Calculated properties

Experiment gives MnSe (Fm-3m) a Néel temperature of 130 K (roughly, in a sample partly turned to the NiAs type, by neutron diffraction). MnSe (Amm2) was studied in DFT (r2SCAN), where its Neel temperature equals 244 K, its mean field temperature equals 653 K, its magnon bandwidth equals 81 meV, its fastest magnon speed equals 15 km/s and its slowest magnon speed equals 5.4 km/s.

Within r2SCAN with HSE06 band edges, interstitial boron (B_i) in Na2RbBO3 (Pmmn, no. 59) (remark: further charges may be stable) is found to have a unpaired electrons (charge +1) of 0.00.